DFT results

Within r²SCAN, WTaSe3S (Pm) (under biaxial strain of -1.5% in the (001) plane) is found to have a density of states within about 0.2 eV of the Fermi level of 0.502 states/eV per atom.
Within HSE06, Ti2CaSrO6 (Pmc21) is found to have an energy of formation of -3.3 eV per atom.
Within MS2, RbSnAs (P3m1) is found to have a volume of 34 Å³ per atom.
InY2SbO7 (Ama2) was studied in PBEsol, where its transverse speed of sound in a polycrystal equals 3.609 km/s and its elastic Debye temperature equals 512.4 K.
Within PBEsol, InKRb2I4 (P2/m) is found to have a volume of 45 Å³ per atom.
Mg2Pb3S5 (R-3m) was studied in HSE06 (remark: doubtful: it includes the strain energy of another functional's geometry), where its energy of formation equals -0.9 eV per atom.
Within N12, MnSrF6 (R-3m) is found to have a mean electron mass of 5.18 electron masses.
GaLi3 (Fm-3m) (keeping the Li3Au lattice) was studied in rMS-RPBEl, where its density of states within about 0.2 eV of the Fermi level equals 0.385 states/eV per atom and its mean Fermi velocity equals 8.354 10⁵ m/s.
Within r²SCAN, IrNb7 (I4/mmm) (keeping the V7Ir lattice) is found to have a density of states within about 0.2 eV of the Fermi level of 0.548 states/eV per atom.
CdSiN2 (I-42d) was studied in PET-MAD-S 1.6+D3(BJ) (machine-learned potential) (remark: without LO-TO splitting), where its top optical phonon equals 925 cm⁻¹.
Within r²SCAN+rVV10, PbC2N2S2 (P-1) (remark: without LO-TO splitting) is found to have a top optical phonon of 2100 cm⁻¹. When PbC2N2S2 (C2/c) is measured, the highest zone-centre phonon is 2034 cm⁻¹ (powder, 295 K, Raman).
Within r²SCAN, PbSrCl4 (P4/mmm) is found to have a mean electron mass of 0.45 electron masses.
Within PET-MAD-S 1.6 (machine-learned potential), PtN2 (Pa-3) is found to have a volume of 9 Å³ per atom.
Within r²SCAN+rVV10, PtHfTiSe6 (P312) is found to have a volume of 24 Å³ per atom.
Within BEEF-vdW, Hg3La2Ca (P4/mmm) is found to have a density of states within about 0.2 eV of the Fermi level of 1.049 states/eV per atom.
Within rev-vdW-DF2, InSn2Au3 (P-6m2) is found to have a density of states within about 0.2 eV of the Fermi level of 0.331 states/eV per atom.